Crystal & Symmetry & System & Method & Remark & Calculated direct band gap [eV] & measured \\
\hline
Zn2ClBr3 & - & sheet & DFT-PBE & - & 3.577 & - \\
cubic diamond (carbon) & - & biaxial ε$_{∥}$ = -1.5%, (001) plane & DFT-PBEsol & - & 5.468 & unstrained C (diamond, Fd-3m): smallest direct gap 7.4 eV (298 K) \\
langasite-type Ba$_{3}$Ga$_{3}$Si$_{2}$NbO$_{14}$ & - & [1$\bar{1}$00]–[0001] shear strain: +5.4% & rev-vdW-DF2 & - & 3.626 & - \\
Cd$_{5}$S$_{4}$Se & I$\bar{4}$m2 & - & B3LYP & - & 2.221 & - \\
BaMg$_{2}$Bi$_{2}$ & P$\bar{3}$m1 & - & DFT-HSE06 & - & 1.047 & - \\
Mo$_{2}$S$_{3}$Se & P3m1 & - & HSE06@PBE & - & 1.565 & - \\
Ga4As3P & P-43m & on the lattice of Al4As3P & DFT-HSE06 & - & 1.414 & Ga4As3P (alloy, F-43m): band gap 1.72 eV (film, photoluminescence) \\
CdZnTe2 & Pmc21 & - & HSE06@PBE & - & 1.525 & - \\
WMoTe$_{4}$ & - & ultrathin sheet, under an in-plane biaxial strain of +0.8% & DFT-r2SCAN & doubtful: the k-points may have missed a band edge, or a crossing of bands & 1.057 & - \\
InGaS3 & R3c & - & HSE06@PBE & doubtful: the step to a band edge, which was taken from another method's bands, may not hold here & 1.073 & InGaS3 (P61): band gap 2.73 eV (imaging spectroscopic ellipsometry) \\
SrMg2Bi2 & P-3m1 & on the lattice of CaMg2Bi2 & DFT-PBEsol & - & 0.641 & - \\
WO3 & Pm-3m & +2.4% uniaxial strain along [111] & GW (G0W0 from PBEsol) & - & 2.137 & unstrained WO3 (P21/c): smallest direct gap 3.5 eV (direct optical gap, photoelectrochemical) \\
CdI2-type magnesium iodide & P$\bar{3}$m1 & biaxial ε$_{∥}$ = +1.6%, (0001) plane & HSE03 & - & 4.252 & - \\
BiIn$_2$N$_6$Sc$_2$Y & C2 & pressurized to 2 GPa & HSE03 & - & 2.015 & - \\
In$_{9}$Al$_{2}$GaTe$_{3}$Se$_{9}$ & P31m & - & PBE+D3(BJ) & - & 0.523 & - \\
WMoSSe$_{3}$ & P3m1 & biaxial ε$_{∥}$ = -1.5%, (0001) plane & PBE+D3(BJ) & - & 1.451 & - \\
SnGeO4 & F-43m & - & GW (G0W0 from PBE) & - & 4.216 & - \\
Sn$_{3}$ZnO$_{4}$ & Pmm2 & biaxial ε$_{∥}$ = +1%, (001) plane & PBE0@PBE & - & 3.102 & - \\
Hf2TiSiO8 & I-4m2 & +2.4% uniaxial strain along [110] & DFT-PBEsol & - & 3.813 & - \\
zirconium titanate & P2$_{1}$/m & - & DFT-PBE & - & 3.361 & ZrTiO4 (alloy, Pbcn): band gap 3.65 eV (diffuse reflectance at room temperature) \\
K2CuAs & Cmcm & - & r2SCAN+D3(BJ) & - & 1.493 & - \\
gamma-Zn$_{3}$P$_{2}$O$_{8}$ & - & [001]–[010] shear strain: +4.5% & DFT-PBEsol & - & 3.668 & - \\
tungsten trisulfide & P4/ncc & - & HSE06@PBE & - & 1.334 & - \\
SnSi$_{4}$C$_{5}$ & P3m1 & - & optB88-vdW & - & 2.740 & - \\